Calculated properties

In the lab, LiGaO2 (Pna21) shows a volume of 10.75 Å³/atom (diffraction). With DFT-PBE, we obtain for LiGaO2 (I41/amd) a mean atomic volume of 9.1 Å³ per atom.
Calculations on HgMnCl4 (R-3m) with r²SCAN+rVV10 yield a theoretical density of 4.58 g/cm³, an energy relative to competing phases of 24 meV/atom and a crystal binding energy relative to isolated atoms of 2.81 eV per atom.